DFT results

compound, space group, case, method, theoretical Eg [eV], experiment
BiSeO, I4/mmm, -, r²SCAN, 0.64, -
BaSbO3, R-3, -0.75% biaxial strain in the (11-20) plane, GW (G₀W₀@r2SCAN), 1.67, "unstrained BaSbO3 (breathing-distorted cubic perovskite, Fm-3m): smallest direct gap = 2.54 eV (powder, 300 K, diffuse reflectance spectroscopy)"
Sr2AlNbO6, Fm-3m, "+1.6% uniaxial strain along [110], other dimensions held", HSE06, 4.44, -
LuFCl2, C2/c, at 4 GPa, BLYP+D3, 4.64, -
Li2TiF6, P-31m, +3.38% shear strain between [0001] and [1-100], HSE06, 6.87, -
orthorhombic perovskite LaGaO₃, -, +0.75% isotropic strain within the (001) plane, optB86b-vdW, 3.61, unstrained LaGaO3 (Pnma): band gap = 4.4 eV
Cu1 Ti1, Pmmm, constrained to the TiIr lattice, HSE06, 0.00, -
Ga1 H6 Y1, R3̄m, -, HISS, 0.00, -
Ag1 Ca1 Si2 Zn1, I4̄m2, -, HSE06, 0.00, -
Cd3HgZn2Te6, P3m1, at 1.5 GPa, HISS+SOC, 1.20, -
Sr2Mn2OTe2F2, I4/mmm, -, sX-LDA, 2.77, -
As1 Mg4 P2 Rb1, P4/mmm, +2.4% [100] uniaxial strain, LDA, 0.96, -